Compound & Symmetry & Case & Method & Remark & Volume [Å³/atom] & observed \\
\hline
trigonal Zr$_{2}$CuAsP & No. 156 & superlattice with 4/4 periodicity & HSE06 & - & 17.1 & - \\
tetragonal Fe$_{2}$MnPt$_{2}$Ni & No. 99 & - & MACE-MPA-0 (machine-learned potential) & not the ground state & 13.6 & - \\
monoclinic TaNbCo$_{3}$Ru & No. 13 & superlattice with 2/2 periodicity & PET-OMat-S (machine-learned potential) & - & 13.4 & - \\
PbZrO3 & Amm2 & - & r2SCAN & - & 14.7 & volume 14.36 Å³/atom (diffraction) \\